DFT results

crystal; symmetry; case; method; remark; result; expt.
Mo(CH3)Cl3 on Mo(111); -; -; RPBE//rev-vdW-DF2; "the same calculation in rev-vdW-DF2 missed its lab check; some starts fell apart, so it may be short-lived"; formation energy referenced to solid Mo and gas-phase CH4, HCl and H2 -3.61 eV; -
F on O's site in amorphous In-Zn oxide (In:Zn = 1:3); -; at an O site originally bonded to Zn at 1.96 Å, Zn at 1.96 Å, Zn at 1.99 Å, In at 2.18 Å, Fermi level at the conduction band minimum, against ½F2 and ½O2; HSE06 (relaxed in HSE06); "a learned potential made the glass; not checked against measurements; one site in one model; may include the glass's own relaxation"; "charged-state formation energy (q = +1) -1.19 eV; charged-state formation energy (q = -1) 1.88 eV"; -
reaction of adsorbed cyclo[CH(O)CHCH2CHCHCH] with adsorbed O to adsorbed cyclo[CH(O)CHCHCHCHCH] and OH on Ir(111); -; -; rev-vdW-DF2; not checked against measurements; reaction energy with each species adsorbed separately -0.03 eV; -
rhodium aluminide (RhAl); Pm-3m, #221; -; PBEsol on rescaled r2SCAN geometries; -; heat of formation -1.1 eV/atom; formation enthalpy = -212.7 kJ/mol, or -1.102 eV/atom (powder, direct synthesis calorimetry)